compound	space group	case	experiment	theory	result
rhombohedral B7NP6	#146	-	-	HSE06 hybrid DFT	theoretical minimum direct energy gap 3.354 eV
tetragonal Bi3S3O2	#139	-	-	HISS	theoretical minimum direct energy gap 1.112 eV
rhombohedral indium gallium aluminum nitride In3GaAlN5	#160	-1.5% biaxial strain parallel to (10-10)	-	vdW-DF3-opt2	theoretical minimum direct energy gap 0.236 eV
orthorhombic AlBNP	#26	-1.5% biaxial strain parallel to (100)	-	GW (G0W0@r2SCAN)	theoretical minimum direct energy gap 1.892 eV
cubic Mg6GeO8	#225	P = 3 GPa	-	GW (G0W0@HSE06)	theoretical minimum direct energy gap 7.678 eV
monoclinic AlGa3InAs2Sb3	#8	P = 6 GPa	-	HSE06 hybrid DFT	theoretical minimum direct energy gap 1.397 eV
rhombohedral YCsSSe	#160	same cell size and shape as CsScSSe	-	DD-RSH-CAM	theoretical minimum direct energy gap 3.630 eV
chalcostibite copper antimony disulfide	-	under uniaxial strain of +2.4% in the [100] direction	unstrained CuSbS2 (Pnma): smallest direct gap 1.6 eV (300 K, optical absorption)	TPSSh	theoretical minimum direct energy gap 1.485 eV
BAl3P3As	Pm	-	-	evGW0@r2SCAN	theoretical minimum direct energy gap 1.650 eV
orthorhombic zinc mercury sulfide ZnHgS2	#31	+1.5% biaxial strain parallel to (001)	-	M06-2X	theoretical minimum direct energy gap 3.913 eV
trigonal sodium potassium tantalum sulfide NaKTa2S4	#164	-	-	GGA-PBEsol	theoretical minimum direct energy gap 1.412 eV
tetragonal Al4As3Sb	#115	-	-	HSE06 hybrid DFT	theoretical minimum direct energy gap 1.683 eV
cubic Li6PO5Cl	#216	-	-	HSE06 hybrid DFT	theoretical minimum direct energy gap 7.322 eV
tetragonal Ca3AsFBr2	#123	-	-	PBEsol+D3(BJ)	theoretical minimum direct energy gap 1.636 eV
cubic PbSiO3 (lead metasilicate)	#221	-	-	HSE06 hybrid DFT	theoretical minimum direct energy gap 4.247 eV
Ga2S2Te	I41md	-	-	WC	theoretical minimum direct energy gap 2.057 eV
tetragonal cesium rubidium selenide Cs3RbSe2	#115	-	-	AK13	theoretical minimum direct energy gap 4.904 eV
rhombohedral MgNa2C2O6	#166	-	-	GW (G0W0@PBEsol)	theoretical minimum direct energy gap 6.835 eV
orthorhombic Ca8N2Bi2TeSe	#38	-	-	DFT-LDA	theoretical minimum direct energy gap 0.983 eV
Ag2SOH2	Pmn21	-	-	rMGGAC	theoretical minimum direct energy gap 1.558 eV
AlB2N3	Imm2	-	-	vdW-DF-cx	theoretical minimum direct energy gap 3.318 eV
orthorhombic SrHfO3 (strontium hafnate)	#74	-	SrHfO3 (Pnma): band gap 6.1 eV (film, spectroscopic ellipsometry)	evGW@r2SCAN	theoretical minimum direct energy gap 6.664 eV
rhombohedral silver yttrium telluride AgYTe2	#160	-	-	HSE03	theoretical minimum direct energy gap 1.417 eV; orientationally averaged effective hole mass (harmonic average) 0.388 m0
BaCd2P2	P-3m1	-	band gap 1.46 eV (powder, photoluminescence)	GLLB-SC	theoretical minimum direct energy gap 1.496 eV
Li2YO6I	R-3	at 8 GPa	-	GGA-PBEsol	theoretical minimum direct energy gap 3.392 eV
ramsdellite titanium dioxide	#62	P = 5 GPa	TiO2 (anatase, I41/amd) at ambient pressure: smallest direct gap 3.98 eV (experiment quoted from earlier work)	HSE06 hybrid DFT	theoretical minimum direct energy gap 4.383 eV
tetragonal calcium titanium oxide Ca3Ti2O7	#139	same cell size and shape as Sr3Ti2O7	unstrained Ca3Ti2O7 (Cmc21): band gap 3.94 eV (single crystal, 300 K, optical absorption)	HSE06 hybrid DFT	theoretical minimum direct energy gap 3.804 eV
tetragonal GeSi3	#115	under uniaxial strain of +2.4% in the [100] direction	-	r2SCANh	theoretical minimum direct energy gap 0.947 eV
orthorhombic potassium niobate	-	under +1.12% shear between [001] and [100]	-	r2SCAN meta-GGA	theoretical minimum direct energy gap 3.478 eV
rhombohedral scandium indium sulfide ScInS2	#166	-	-	GGA-PBEsol	theoretical minimum direct energy gap 1.118 eV
monoclinic Ga2MgSe2Te2	#5	+2% biaxial strain parallel to (100)	-	HSE06 hybrid DFT	theoretical minimum direct energy gap 2.219 eV
monoclinic GaInCdSe2Te2	#5	P = 2 GPa	-	HSE06 hybrid DFT	theoretical minimum direct energy gap 1.855 eV